Calculated properties

Au2Hf2PdPt3 in C222, #21 / DFT (r2SCAN) / average volume per atom 16.6 Å^3/atom
AlLa3S6 in P3m1, #156 / PET-OMAD-S+D3(BJ) (machine-learned potential) / average volume per atom 22.7 Å^3/atom
C54 TiSi2 in Fddd, -3.6% biaxial strain in the (001) plane / AM05 / average volume per atom 12.8 Å^3/atom; vs measured: unstrained TiSi2 (Fddd): volume 14.14 Å³/atom (diffraction)
FeS2Tl in C2/m, #12 / DFT (PBEsol) (remark: not the ground state; doubtful) / average volume per atom 20.7 Å^3/atom; vs measured: volume 23.69 Å³/atom (diffraction)
MgPt2Sn in I4/mmm / DFT (LDA) / average volume per atom 16.3 Å^3/atom
full-Heusler AlRu2Ti / DFT (r2SCAN) / average volume per atom 13.9 Å^3/atom
Rh4Bi4SeS3 in R3 / PET-OMat-S+D3(BJ) (machine-learned potential) / average volume per atom 19.7 Å^3/atom
O8PVY2 in I-4m2, #119 / DFT (PBEsol) / average volume per atom 12.5 Å^3/atom
Ge2Ir2Sr in Fmmm, #69 / MACE-MPA-0 (machine-learned potential) / average volume per atom 19.7 Å^3/atom
AuCu3Li2 in P4/mmm, #123 / DFT (PBEsol) / average volume per atom 13.0 Å^3/atom
Co3GeIn2 in Cmmm, #65 / PET-OMat-S (machine-learned potential) / average volume per atom 14.4 Å^3/atom
YbOCl in R-3m, at 4 GPa / rVV10 / average volume per atom 17.5 Å^3/atom